At the r²SCAN level, Re₂₀Zn₃Al₇ (space group Cmmm) shows a density of 16.00 g/cm³, a cohesive energy of 6.09 eV/atom and a states at Fermi level of 0.45 per eV per atom. According to r²SCAN+rVV10 with HSE06 band edges, orthorhombic lanthanum gallate (110) with an orthorhombic beryllium silicon nitride (100) overlayer has a valence offset (film less substrate) of 1.52 eV and a conduction offset (film less substrate) of 2.52 eV. At the r²SCAN level, Ta₈CoSi₃ (space group P4/nnc) shows a volume of 16 Å³/atom. At the r²SCAN+rVV10 with HSE06 band edges level, rhombohedral bismuth selenide (0001) with a rhombohedral alumina(0001) overlayer shows a valence offset (film less substrate) of -1.49 eV and a conduction offset (film less substrate) of 6.48 eV. According to r²SCAN+rVV10, fcc platinum(110) on a tetragonal PZT 50/50 (110) [perovskite (100)] substrate (remark: this method failed a lab check: work of separation) has a work of separation of 1.69 J/m². At the HSE06 + spin-orbit coupling level, the HgZnTe (Hg content 68.75%)/CdMgTe (Cd content 75%) heterojunction, (001) orientation, at the in-plane lattice constant of CdTe shows an electron barrier from the first layer into the second of 0.926 eV, a hole barrier from the first layer into the second of 0.541 eV, a theoretical first layer's gap of 0.176 eV and a theoretical second layer's gap of 1.64 eV. According to r²SCAN, D019 Ni₃In has a formation energy of -0.1 eV/atom. In the lab, Ni3In (P63/mmc) shows a formation enthalpy of -47.1 kJ/mol (at 298 K). According to r²SCAN, beta-MoB₂ (space group R3̄m) (partner: Cu(001), face: (0 0 1)) has a work of adhesion to Cu(001) by r2SCAN of 3.54 J/m² and a wetting ratio with Cu(001) by r2SCAN of 1.01. According to r²SCAN+rVV10 with HSE06 band edges, Fm-3m KF(100) on Pcca BiGaO3(001) has a valence offset (film less substrate) of -2.25 eV and a conduction offset (film less substrate) of 3.21 eV. According to r²SCAN+rVV10 with HSE06 band edges, monoclinic niobium pentoxide (100) with a tetragonal tin dioxide (100) overlayer, coincidence cell 3 has a valence offset (film less substrate) of -0.475 eV and a conduction offset (film less substrate) of -1.73 eV. According to r²SCAN+rVV10, cubic rhodium silicide (110) on a tetragonal tin dioxide (100) substrate (remark: this method failed a lab check: work of separation) has a work of separation of 2.14 J/m². According to a dielectric-dependent hybrid + spin-orbit coupling, the NaTa₀.₂₅Nb₀.₇₅O₃/strontium titanate heterojunction, (001) orientation, at the in-plane lattice constant of La₀.₅Y₀.₅Ga₀.₂₅Sc₀.₇₅O₃ has a hole barrier from the first layer into the second of -0.245 eV, a theoretical first layer's gap of 3.33 eV and a theoretical second layer's gap of 3.40 eV. At the r²SCAN+rVV10 with HSE06 band edges level, P-3m1 AgScSe2(10-10) on F-43m CdTe(100) shows a valence offset (film less substrate) of 0.0821 eV and a conduction offset (film less substrate) of 0.141 eV. According to r²SCAN, V2ReCo (space group P42/mmc) has a magnetic moment of 0.5 μB/atom. According to QSGW, CsK₂YNb₂O₈ (space group P3̄) has a theoretical band gap of 8.6 eV. At the r²SCAN+rVV10 with HSE06 band edges level, palmierite-type barium orthovanadate (011̄5) with a trigonal SrMg₂Sb₂(101̄1) overlayer shows a valence offset (film less substrate) of 4.39 eV and a conduction offset (film less substrate) of 0.338 eV. At the r²SCAN+rVV10 level, hexagonal Pt₂B(101̄0) on a cubic beryllium sulfide (110) substrate (remark: this method failed a lab check: work of separation) shows a work of separation of 1.09 J/m². According to r²SCAN+rVV10, cubic cadmium selenide (110) on a monoclinic scandium tantalate (110) substrate has a work of separation of 0.416 J/m², a shortest distance across of 2.28 Å and an interface dipole of 0.442 eV. At the r²SCAN+rVV10 with HSE06 band edges level, orthorhombic zinc germanium nitride (010) with a 4H silicon carbide (112̄0) overlayer shows a valence offset (film less substrate) of 0.664 eV and a conduction offset (film less substrate) of 0.541 eV. At the r²SCAN+rVV10 with HSE06 band edges level, monoclinic Ba₂Bi₂O₅(101̄) with a tetragonal silver orthosilicate (101) overlayer shows a valence offset (film less substrate) of 0.130 eV and a conduction offset (film less substrate) of -0.801 eV. According to r²SCAN+rVV10, hexagonal boron nitride (0001) on a rhombohedral RbLaO₂(0001) substrate has a work of separation of 0.188 J/m², a shortest distance across of 3.35 Å and an interface dipole of -0.0246 eV. At the HSE06 + spin-orbit coupling level, In0.125Ga0.875As/Al0.1875Ga0.8125As on GaAs(001) shows an electron barrier from the first layer into the second of 0.275 eV, a hole barrier from the first layer into the second of 0.169 eV, a theoretical first layer's gap of 1.09 eV and a theoretical second layer's gap of 1.53 eV. According to r²SCAN+rVV10, cubic sodium bromide (100) on a tetragonal barium calcium tungstate (001) substrate has a work of separation of 0.694 J/m², a shortest distance across of 2.30 Å and an interface dipole of 1.22 eV. At the r²SCAN+rVV10 with HSE06 band edges level, tetragonal AlInAs₂(112) [zincblende (110)] with a tetragonal copper indium diselenide (110) overlayer, coincidence cell 2 shows a valence offset (film less substrate) of -0.0772 eV and a conduction offset (film less substrate) of -0.734 eV. At the r²SCAN level, Hf9HgSn2 (space group P42/mmc) shows a bulk modulus of 118 GPa. At the r²SCAN+rVV10 level, δ-NbN(100) on a hexagonal aluminum nitride (101̄0) substrate (remark: this method failed a lab check: work of separation) shows a work of separation of 1.75 J/m². According to r²SCAN+rVV10 with HSE06 band edges, orthorhombic RuGa₂(001) with a tetragonal barium trisulfide (100) overlayer has a valence offset (film less substrate) of -0.919 eV and a conduction offset (film less substrate) of 0.943 eV. According to r²SCAN, a Pd₃Ta gate electrode on alumina (remark: a learned potential made the glass; this method failed a lab check: effective work function on HfO₂) has an effective work function of 4.53 eV. According to r²SCAN+rVV10, hexagonal ruthenium(101̄0) on a rock-salt lithium hydride (100) substrate has a shortest distance across of 1.76 Å and an interface dipole of 2.43 eV. According to r²SCAN, HfTa5C4 (space group C2/m) has a volume of 13 Å³/atom. According to HSE06 + spin-orbit coupling, the InGaAs (In content 37.5%)/InGaP (In content 68.75%) heterojunction, (001) orientation, at the in-plane lattice constant of In₀.₂₅Ga₀.₇₅As has an electron barrier from the first layer into the second of 0.346 eV, a hole barrier from the first layer into the second of 0.487 eV, a theoretical first layer's gap of 0.770 eV and a theoretical second layer's gap of 1.60 eV. According to r²SCAN, Heusler Pd₂HfIn has a bulk modulus of 160 GPa.